LDA run on tetragonal Al₄As₂NSb (I4̄, No. 82), fixed Ga₄NAs₂Sb cell (remark: doubtful: the gap is so narrow that the bands may be crossed or inverted) finished: calculated VBM–CBM gap = 0.09 eV
HSE06 run on cubic AlNbO₄ (F4̄3m, No. 216) finished: average volume per atom = 23.4 Å³/atom
PBEsol run on magnetite (Fe₃O₄) (Fd3̄m, No. 227) (remark: doubtful) finished: lowest zone-center optical phonon frequency (negative if imaginary) = 175.4 cm-1
EAM (force field) run on Zr2AgAl2 (P4/mbm) (remark: doubtful: it relaxed to a cell whose proportions differ from the given one's by over 8%) finished: average volume per atom = 19.9 Å³/atom
HSE06 run on monoclinic Cd₄HgSe₆Zn (Cm, No. 8) finished: average volume per atom = 28.0 Å³/atom
PBEsol run on tetragonal Au₂CuTa (P4mm, No. 99) (remark: doubtful) finished: average electron speed at the Fermi level = 4.792 10⁵ m/s
LDA run on trigonal CsO₈S₂Sc (P3̄m1, No. 164) finished: static εr = 7.1
MS-B86bl run on NbTaAl6 (C2/m) (remark: doubtful: it includes the strain energy of another functional's geometry) finished: formation energy from the elements = -0.37 eV per atom
DD-RSH-CAM run on chalcopyrite BCuS₂, +4.5% axial strain in the [001] direction finished: calculated direct band gap = 3.446 eV; vs experiment: unstrained BCuS2 (I-42d): band gap 3.61 eV (powder, UV-Vis diffuse reflectance)
MACE-MPA-0 (machine-learned potential) run on NiAs-type CrTe finished: average volume per atom = 23.3 Å³/atom; vs experiment: volume 21.31 Å³/atom (diffraction)
PBEsol run on Al3InS6 (R3) (remark: without LO-TO splitting) finished: maximum zone-center phonon frequency (no LO-TO splitting) = 389 cm-1
PBEsol+D3(BJ) run on orthorhombic AuKO₂ (Cmcm, No. 63) (remark: doubtful: it relaxed to a cell whose proportions differ from the given one's by over 8%) finished: calculated direct band gap = 1.641 eV
HSE06 run on monoclinic CoNi₂P₆Si₃ (C2, No. 5) finished: average volume per atom = 16.4 Å³/atom
rVV10 run on cubic Ar (Pm3̄n, No. 223), at a pressure of 6 GPa finished: calculated VBM–CBM gap = 8.49 eV; vs experiment: Ar (fcc, Fm-3m) at ambient pressure: band gap 14.2 eV
PBEsol run on MgNb2O5 (Cmcm) finished: formation energy from the elements = -2.56 eV per atom
PBEsol run on chalcopyrite CuInS2 (I-42d), -3% biaxial strain in the (001) plane finished: E(ε) − E(0) = 8.912 meV/atom, mean in-plane stress σ∥ (positive = tensile) = -2.343 GPa